Simulation summary

Q: What does DFT-r2SCAN give for Mg2Cd2CaZnS6 in Cm?
A: The avg. NN distance at the S site (4 neighbors) is 2.512 Å.

Task: estimate the DFT-PBEsol result for HgInSnO4 in Pmc2_1.
Answer: DOS near EF (about ±0.4 eV) 0.138 states/eV per atom

Task: estimate the WC result for LaFeO3 in R-3c (FM).
Answer: DOS near EF (about ±0.2 eV) 0.567 states/eV per atom, near-EF spin polarization -61.27 % and maximum atom-resolved spin moment 2.486 μ_B
In experiments on LaFeO3 (Pnma), the ordered moment is 3.77 μB (powder, for Fe, time-of-flight neutron diffraction).

Q: What does optB88-vdW give for B2 YRh in Pm-3m?
A: The direction-averaged ωp is 4.084 eV and the ρ × λ (directional average) is 15.10 10⁻¹⁶ Ω m².

Q: What does DFT-PBE give for geversite (PtSb2)?
A: The DOS near EF (about ±0.4 eV) is 0.202 states/eV per atom.

Task: estimate the DFT-HSE06 result for CdPbO2 in P21/m.
Answer: calculated band gap 1.87 eV

Q: What does DFT-r2SCAN give for Hf2NbCr2C5 in R3m (FM)?
A: The magnetic moment is 0.37 Bohr magnetons per atom.

Q: What does DFT-HSE06 give for sulvanite-type Cu3TaS4 in P-43m?
A: The calculated direct gap Eg,dir is 3.445 eV.

Task: estimate the DFT-PBE result for PbZn4Se5 in I4/mmm.
Answer: DOS near EF (about ±0.2 eV) 0.189 states/eV per atom

Task: estimate the DFT-HSE06 result for TiBr2 in Fm-3m.
Answer: calculated band gap 3.22 eV

Task: estimate the WC result for a freestanding sheet of GaSb (remark: doubtful).
Answer: DOS near EF (about ±0.2 eV) 0.224 states/eV per atom

Q: What does DFT-PBEsol give for InGa2P3 in Cm?
A: The atomic volume is 21.8 Å3/atom.